Simulation summary

[PBE] F7IrSr [C2/m, no. 12]: energy of formation = -2.30 eV per atom
[r²SCAN] Al2Na5O8Os [C2/m, no. 12]: energy of formation = -2.10 eV per atom
[r²SCAN] scheelite-type O4PbW [I4_1/a, no. 88]: energy of formation = -2.08 eV per atom [experiment: formation enthalpy -1121 kJ/mol (298 K, Kubaschewski's thermochemical tables)]
[r²SCAN+U] Cd2Co3O8 [P-1, no. 2]: energy of formation = -1.08 eV per atom
[r²SCAN+rVV10] BiLuO2Se [Cmcm, no. 63]: energy of formation = -2.20 eV per atom
[HSEsol] Na3Se4Ta [I-43m, no. 217]: energy of formation = -1.08 eV per atom
[r²SCAN+rVV10] LiO6RbSb2 [R-3, no. 148]: energy of formation = -1.83 eV per atom
[r²SCAN+D4] BH7Zr [P6_3mc, no. 186]: energy of formation = -0.05 eV per atom